DFT results

According to DFT (PBEsol), a neutral Cu interstitial in tetragonal Cu₄MnSe₄ (I4̄2m) (supercell of 36 atoms) has a density of states within about 0.4 eV of the Fermi level of 0.383 states/eV per atom, a spin polarisation near the Fermi level of 69.52 %, a net spin moment of the cell of 13 μB and a largest spin moment on one atom of 3.318 μB.
According to PBEsol+SOC, a (10-11) film of AlB₂ (aluminum diboride) (about 10 Å thick, with manganese in place of the outermost aluminum) has a net magnetic moment of 0.4 μB per atom.
According to rVV10, orthorhombic ISbZn (Cmcm) (remark: without LO-TO splitting) has a highest zone-center phonon frequency of 210 cm⁻¹.
According to DFT (LDA), a neutral La vacancy in antiperovskite La3InN (Pm-3m) (40-atom cell, from the pure elements) (remark: doubtful: it includes the strain energy of another functional's geometry) has a formation energy of 2.7 eV.
According to DFT (r2SCAN), a neutral In-on-As antisite (site 3 of 3) in InGaAsSb (Pmm2) (24-atom cell, from the pure elements) (remark: doubtful) has a formation energy of 1.8 eV.
At the hybrid DFT (HSE06) level, spinel zinc gallate (Fd3̄m) shows a calculated widest gap near the Fermi level of 4.399 eV and a calculated gap between filled and empty levels of 4.399 eV.
At the HSE12 level, the (001) surface of Pt2Cu (I4/mmm) (5.6 Å film) shows a calculated band gap of 0.0 eV.
At the DFT (PBEsol) level, a neutral Ir-on-Ta antisite (12-fold site) in Ta7Ir (Pm-3) (32-atom cell) shows a density of states within about 0.4 eV of the Fermi level of 0.757 states/eV per atom.
According to r²SCAN+SOC, orthorhombic CaYZn₄(100) surface (Immm) (slab thickness = 8.8 Å) has a work function of 3.7 eV.
At the PET-OMAD-S (machine-learned potential) level, the (001) surface of Ba2Sr2Zn (I4/mmm) (13.4 Å film) shows a surface energy of 0.3 J/m².
At the optB88-vdW level, tetragonal Hf₂MoSi₂ (P4/mbm) shows a density of states within about 0.2 eV of the Fermi level of 0.334 states/eV per atom.
According to DFT (r2SCAN), anatase titanium dioxide(110) surface (I4₁/amd) (slab thickness = 5.3 Å) has an electron affinity of 4.3 eV. In the lab, TiO2 (anatase, I41/amd) shows an electron affinity of 4.2 eV.
At the DFT (PBEsol) level, rhombohedral B₂PSb(112̄0) surface (R3m) (slab thickness = 5.2 Å) (remark: doubtful) shows a work function of 5.4 eV.
At the DFT (PBEsol) level, tetragonal Ag₂BaBi₂ (P4/nmm) shows a density of states within about 0.2 eV of the Fermi level of 0.337 states/eV per atom.
According to DFT (r2SCAN), Nb substituting for Ta (next to 2 Ir and 6 W) in orthorhombic IrTa₄W₃ (Pmmm) (on 1 of 16 sublattice sites) has a density of states within about 0.4 eV of the Fermi level of 0.491 states/eV per atom.
At the r²SCAN+rVV10 level, Cu substituting for Pt in cubic AgLaPt₄ (F4̄3m) (on 1 of 16 sublattice sites) shows a density of states within about 0.4 eV of the Fermi level of 0.558 states/eV per atom.
According to DFT (LDA), a neutral Li interstitial defect in monoclinic NbSe₆Te₂W₃ (Pm) (supercell of 24 atoms) (remark: doubtful: the cells may differ in a second way, such as a distortion that only some of them made, so their differences needn't come from the stated change) has a density of states within about 0.4 eV of the Fermi level of 0.217 states/eV per atom.
According to HISS+SOC, a (311) film of AuAl2 (about 13 Å thick, with In for the outermost Al) has a calculated band gap of 0.0 eV.
According to DFT (r2SCAN), rhombohedral Al₃La₂Pt (R3̄m) has a lattice constant a of 5.666 Å and a lattice constant c of 13.70 Å.
At the DFT (r2SCAN) level, monoclinic C₂Cr₃Mo₂ (C2/m) shows a bulk modulus of 319 GPa.
At the DFT (PBEsol) level, a neutral Hf interstitial in monoclinic HfRaS₃ (Pm) (supercell of 30 atoms) (remark: doubtful: the moment doesn't fit the electron count, so bands are partly filled on this k-mesh) shows a net spin moment of the cell of 1.111 μB and a largest spin moment on one atom of 0.425 μB.
According to BEEF-vdW, the neutral Cs vacancy in orthorhombic CsGaBr₄ (cesium tetrabromogallate) (Pnma) (24-atom supercell, referenced to the pure elements) (remark: doubtful: it includes the strain energy of another functional's geometry) has a formation energy of 5.2 eV.
According to DFT (PBEsol), the (11-20) surface of ScPo (P63/mmc) (4.0 Å film) has a density of states within about 0.2 eV of the Fermi level of 1.216 states/eV per atom.
According to DFT (PBEsol), monoclinic CaCuGa₂Si (C2) has a density of states within about 0.4 eV of the Fermi level of 0.205 states/eV per atom.
At the DFT (LDA) level, triclinic Fe₂Pd₅ (P1̄) shows a density of states within about 0.4 eV of the Fermi level of 0.845 states/eV per atom, a spin polarisation near the Fermi level of -56.82 % and a largest spin moment on one atom of 3.134 μB.
At the PET-OMat-S (machine-learned potential) level, La3Pd2Sn4 (C2/m) shows a formation energy of -0.8 eV per atom.
According to r²SCAN+D3(BJ), the (100) surface of tetragonal K₂ZnF₄ (potassium tetrafluorozincate) (I4/mmm) (slab thickness = 10.2 Å) has a calculated smallest direct gap of 5.224 eV.
According to DFT (PBEsol), the (11-20) surface of Hf3ZrBi2P2 (P3m1) (3.8 Å film) has a calculated band gap of 0.0 eV.
According to r²SCAN+D3(BJ), NbSe2 (Cm) has a volume of 22 Å³ per atom. Measurements on NbSe2 (P-6m2) find a volume of 22.24 Å³/atom (diffraction).
According to hybrid DFT (HSE06), Nb5SiAs2 (I4/mcm) (remark: doubtful: it includes the strain energy of another functional's geometry) has a formation energy of -0.8 eV per atom.
At the MACE-MPA-0 (machine-learned potential) level, monoclinic Au₆HfPd₂ (C2/m) shows a bulk modulus of 143 GPa.
At the hybrid DFT (HSE06) level, a neutral Ga-on-Zr antisite in Zr2Pt2GaAl (P-6m2) (36-atom cell) (remark: doubtful: the cells may differ in a second way, such as a distortion that only some of them made, so their differences needn't come from the stated change) shows a density of states within about 0.4 eV of the Fermi level of 0.501 states/eV per atom.